- orthorhombic zirconium disilicide (ZrSi2) (Fddd), (110) face, 4.4-Å-thick slab: PBE density of states within about 0.2 eV of the Fermi energy 0.430 states/eV per atom
- L12 TaCo3 (Pm-3m): PBE density of states within about 0.2 eV of the Fermi energy 0.983 states/eV per atom, mean Fermi velocity ⟨vF⟩ 2.504 10⁵ m/s
- dhcp elemental silver, (0001) face, 11.7-Å-thick slab: revPBE density of states within about 0.2 eV of the Fermi energy 0.281 states/eV per atom
- Sc2SeTe2 (P-6m2), (11-20) surface, 6.5 Å film: PBE density of states within about 0.2 eV of the Fermi energy 0.376 states/eV per atom
- trigonal PbGeCSi (P3m1), (11-20) face, 5.7-Å-thick slab: PBEsol density of states within about 0.2 eV of the Fermi energy 0.393 states/eV per atom
- TiPdGe (P-62m), (10-10) surface, 3.8 Å film: PBE density of states within about 0.2 eV of the Fermi energy 1.270 states/eV per atom
- SrNi2Ge2 (I4/mmm), (101) surface, 11.5 Å film: PBEsol density of states within about 0.2 eV of the Fermi energy 0.663 states/eV per atom
- orthorhombic PtSi (Pnma): RPBE density of states within about 0.2 eV of the Fermi energy 0.244 states/eV per atom
- magnesia (MgO), (10-10)-oriented film, thickness ≈ 12 Å, Ni substituted for the outermost Mg: r2SCAN density of states within about 0.2 eV of the Fermi energy 0.179 states/eV per atom
- monoclinic HfZrSe3Te (Pm), atomically thin sheet, 1 ML: LDA (remark: doubtful) density of states within about 0.2 eV of the Fermi energy 0.140 states/eV per atom
- MnPtSb (F-43m), (110) surface, 8.8 Å film: r2SCAN+rVV10 density of states within about 0.2 eV of the Fermi energy 0.417 states/eV per atom, spin polarisation in the vicinity of the Fermi level 19.72 %, largest local spin magnetic moment μ_spin 4.212 μ_B
- rhombohedral AuCu4 (R-3m), (10-11) face, 6.9-Å-thick slab: r2SCAN+rVV10 density of states within about 0.2 eV of the Fermi energy 0.297 states/eV per atom
- α-tantalum hemicarbide, (10-10) face, 5.4-Å-thick slab: r2SCAN density of states within about 0.2 eV of the Fermi energy 0.891 states/eV per atom
- hexagonal magnesium tin nitride (MgSnN2) (P-6m2): WC (remark: doubtful) density of states within about 0.2 eV of the Fermi energy 0.057 states/eV per atom
- tetragonal BaNiS2 (P4/nmm), (100) face, 6.5-Å-thick slab: rSCAN (remark: doubtful) density of states within about 0.2 eV of the Fermi energy 0.697 states/eV per atom
- MoP (P-6m2): PBEsol density of states within about 0.2 eV of the Fermi energy 0.406 states/eV per atom, mean Fermi velocity ⟨vF⟩ 6.034 10⁵ m/s
- trigonal ZrTiNbN3 (P3m1), (11-20) face, 4.6-Å-thick slab: PBEsol density of states within about 0.2 eV of the Fermi energy 0.617 states/eV per atom
- bcc tungsten, (110) face, 13.4-Å-thick slab: RPBE density of states within about 0.2 eV of the Fermi energy 0.606 states/eV per atom
- LuAu2In (Fm-3m), (110) surface, 4.9 Å film: PBEsol density of states within about 0.2 eV of the Fermi energy 0.587 states/eV per atom
- Te, (0001) film, about 12 Å thick, with S for the outermost Te: PW91 (remark: doubtful) density of states within about 0.2 eV of the Fermi energy 0.104 states/eV per atom
- B2 iron rhodium: optB88-vdW density of states within about 0.2 eV of the Fermi energy 1.044 states/eV per atom, mean Fermi velocity ⟨vF⟩ 2.931 10⁵ m/s, spin polarisation in the vicinity of the Fermi level -79.93 %, largest local spin magnetic moment μ_spin 3.153 μ_B; vs measured: ordered moment = 3 μB (CsCl structure, for Fe, neutron scattering)
- BaMn2P2, (101) film, about 7 Å thick: RPBE density of states within about 0.2 eV of the Fermi energy 0.768 states/eV per atom, spin polarisation in the vicinity of the Fermi level -49.90 %, largest local spin magnetic moment μ_spin 2.779 μ_B
- hexagonal LiZn3 (P6_3/mmc), (0001) face, 8.6-Å-thick slab: PBEsol density of states within about 0.2 eV of the Fermi energy 0.287 states/eV per atom
- CrB-type nickel monoboride, (001) face, 7.4-Å-thick slab: LDA density of states within about 0.2 eV of the Fermi energy 0.331 states/eV per atom
- tantalum disilicide (TaSi2), (0001)-oriented film, thickness ≈ 9 Å, As substituted for the outermost Si: revPBE density of states within about 0.2 eV of the Fermi energy 0.320 states/eV per atom
- monoclinic HfVSe4 (P2/m), atomically thin sheet, 1 ML: LDA density of states within about 0.2 eV of the Fermi energy 0.509 states/eV per atom, spin polarisation in the vicinity of the Fermi level 76.79 %, largest local spin magnetic moment μ_spin 1.171 μ_B
- orthorhombic TaVP2 (Imm2), (100) face, 6.5-Å-thick slab: vdW-DF density of states within about 0.2 eV of the Fermi energy 0.833 states/eV per atom
- α-ZrSi (Pnma), (100) surface, 6.9 Å film: PBEsol density of states within about 0.2 eV of the Fermi energy 0.560 states/eV per atom
- tetragonal TaNbC2 (P4/mmm): PBE density of states within about 0.2 eV of the Fermi energy 0.333 states/eV per atom, mean Fermi velocity ⟨vF⟩ 8.624 10⁵ m/s
- orthorhombic V2Cl (C222), (001) face, 23.0-Å-thick slab: PBE density of states within about 0.2 eV of the Fermi energy 1.364 states/eV per atom
- HfSnSe4 (P2/m): RPBE density of states within about 0.2 eV of the Fermi energy 0.209 states/eV per atom
- zirconium diboride (ZrB2), (11-20)-oriented film, thickness ≈ 9 Å, Hf substituted for the outermost Zr: LDA density of states within about 0.2 eV of the Fermi energy 0.477 states/eV per atom